Calculated properties

- CaYPt2Ga intermetallic (Imm2): r2SCAN atomic volume 21 Å³/atom
- Al6N5As (R3), -1% biaxial strain in the (0001) plane: r2SCAN atomic volume 12 Å³/atom
- lead tin magnesium telluride (PbSn2Mg2Te5) (I4mm): MACE-MPA-0 (machine-learned potential) atomic volume 31 Å³/atom
- Li3Tl intermetallic (Fm-3m): TM atomic volume 18 Å³/atom [measured: volume 18.55 Å³/atom (diffraction)]
- In6P4AsSb (P3m1): GFN1-xTB (tight binding) atomic volume 28 Å³/atom
- Ca3LaSe4 (Cmmm): PBEsol atomic volume 26 Å³/atom
- In3Ga4SbAs6 (Cm), ε_biax = +1% in the (001) plane: r2SCAN atomic volume 26 Å³/atom
- Sc3Co2Zn intermetallic (P4/mmm), magnetic ordering: ferromagnetic: PBEsol atomic volume 16 Å³/atom
- orthorhombic calcium zirconate (Pnma), pressure: 8 GPa: r2SCAN atomic volume 12 Å³/atom [measured: CaZrO3 (Pnma) at ambient pressure: volume 12.87 Å³/atom (diffraction)]
- niobium cobalt boride (NbCo2B4) (Immm): PBEsol atomic volume 8 Å³/atom
- D019 Fe3Ge, ε_biax = -3.6% in the (0001) plane: MS2 atomic volume 11 Å³/atom [measured: unstrained Fe3Ge (P63/mmc): volume 12.21 Å³/atom (diffraction)]
- Ta2HfS2Se4 (P3m1): r2SCAN+D3(BJ) atomic volume 23 Å³/atom